Computed values

r2SCAN+rVV10 predicts that SrCdGe (Pnma) has a modulus of elasticity in shear of 32 GPa and a Young's modulus E of 80 GPa.

r2SCAN gives KFe12As6 (P-31m) a cell volume per atom of 15.4 Å3/atom.

r2SCAN with spin-orbit coupling predicts that MgGa2Te4 (I-4) has a split-off energy Δ_0 at the VBM in r²SCAN of 0.826 eV, a r2SCAN spin splitting at the valence band maximum of 0.000 meV, a linear-in-k spin-splitting parameter of the valence band edge from r²SCAN of 0.12 eV Å, a relative weight of the Rashba component in the r2SCAN valence-band-edge spin texture of 0.00 % and a spin splitting at the bottom of the conduction band with the r2SCAN meta-GGA of 0.000 meV.

r2SCAN predicts that Sr2La3In2TaO12(001) surface (P-1) has a γ_surf of 0.92 J m-2.

r2SCAN+rVV10 predicts that lutetium sulfide (Lu2S3) (Fddd) has a mass per unit volume of 6.27 g/cc and a cohesive energy (E_coh) of 6.02 eV per atom. As measured, Lu2S3 (rhombohedral, R-3c) has a density of 6.26 g/cm³ (298 K).

r2SCAN predicts that HfTiO4 (Pca21) has a compression modulus of 155 GPa. Experimentally, HfTiO4 (columbite-type (alpha-PbO2), disordered cations, Pbcn) has a bulk modulus of 147 GPa (ceramic, 300 K, high-pressure x-ray diffraction).

r2SCAN+rVV10 predicts that Zn2In3Sn2N7 (P3) has a compression modulus of 144 GPa.

r2SCAN gives MgBeTe2 (Pna21) a computed minimum direct band gap of 2.97 eV.

DD-r2SCANH with spin-orbit coupling predicts that chalcopyrite CuBS2 has a computed bandgap energy of 2.81 eV. Experimentally, it has a band gap of 3.61 eV (powder, UV-Vis diffuse reflectance).

r2SCAN0 gives Ca15AgO16 (C2/m) (remark: the magnetic order is undecided) a maximum on-site magnetic moment of 0.45 μB, a μ_0M_s of 0.03 T and an energy gain of the FM state over the most stable alternative spin configuration of 0.0 meV per magnetic atom.

r2SCAN predicts that Bi2GeO5(310) surface (Cmc21) has a valence band maximum below the vacuum level of 6.40 eV.

r2SCAN+rVV10, against HSE06's band edges gives an antimony-on-tellurium substitution (Sb_Te) in LiCuTe (F-43m) a dopant acceptor level above the VBM of 0.11 eV and an energy separation between the deepest defect level and the nearest band edge of 0.11 eV.